Calculations on RuIn3 (P4_2/mnm, #136) with DFT-r2SCAN yield a conduction-band effective mass of 0.67 mₑ.
Calculations on SnSiO4 (P2) (+1.5% uniaxial strain along [100]) with DFT-PBEsol yield a conduction-band effective mass of 0.46 mₑ.
With TPSS, we obtain for Zr2SiPb (Pmn2_1, #31) (remark: doubtful: it includes the strain energy of another functional's geometry) a formation energy from the elements of -0.42 eV atom⁻¹.
With PET-OMat-S (machine-learned potential), we obtain for MgMnBi (F-43m, #216) a vL (polycrystal) of 2.814 km s⁻¹, a speed of sound (shear waves, polycrystal) of 1.139 km s⁻¹ and an elastic-constant Debye temperature TD of 133.3 K.
With r²SCAN+rVV10, we obtain for B2 NiAl (Pm-3m) an atomic volume of 11.6 Å³/atom. Experimentally, it has a volume of 11.96 Å³/atom (diffraction).
With DFT-PBE, we obtain for Ba2Ni5Ge4 (C2/m, #12) an atomic volume of 19.4 Å³/atom.
With DFT-PBE, we obtain for ferroelectric NaNO2 (uniaxial [010] strain of +1%) (remark: without LO-TO splitting) an ω_max(Γ) of 1315 cm⁻¹. Measurements on unstrained NaNO2 (Imm2) find a highest zone-centre phonon of 1327 cm⁻¹ (powder, Raman).
With MACE-MPA-0 (machine-learned potential), we obtain for LaIrSi3 (I4mm, #107) ((110)-plane biaxial strain: -2.25%, cell clamped out of plane) (remark: without LO-TO splitting) an ω_max(Γ) of 401 cm⁻¹.
With SevenNet-l3i5 (machine-learned potential), we obtain for SnGeHfSiO8 (Imm2) a formation energy from the elements of -2.24 eV atom⁻¹.
Calculations on TiSi3C4 (P3m1) (-0.8% biaxial strain in the (0001) plane) with DFT-PBEsol yield an atomic volume of 10.8 Å³/atom.
Calculations on TbRe2Fe10 (Immm, #71) with DFT-PBE yield a formation energy from the elements of -0.04 eV atom⁻¹.
Calculations on WMoSe2Te2 (P3m1, #156) with PBE+rVV10L yield an atomic volume of 23.0 Å³/atom.
Calculations on CdZn3S4 (Amm2) with DFT-r2SCAN yield a hole effective mass mh* harmonically averaged over directions of 0.413 mₑ.
With r²SCANh, we obtain for WMoSe4 (P-6m2, #187) ((0001) biaxial strain, ε = +1.2%) a calculated lowest direct bandgap of 1.808 eV. When unstrained WMoSe4 (alloy, P63/mmc) is measured, the smallest direct gap is 1.56 eV (optical absorption at room temperature).
Calculations on Cu4ICl3 (P-43m, #215) ((111) biaxial strain, ε = -3%) with GFN1-xTB (tight binding) yield a hole effective mass mh* harmonically averaged over directions of 1.841 mₑ, an E(ε) − E(0) of 10.24 meV atom⁻¹ and a half-trace of the in-plane stress tensor (compression negative) of -2.345 GPa.
Calculations on RuNi3Si8 (Cmmm) (+1% biaxial strain in the (001) plane) with MACE-MPA-0 (machine-learned potential) yield an E(ε) − E(0) of 1.380 meV atom⁻¹ and a half-trace of the in-plane stress tensor (compression negative) of 1.571 GPa.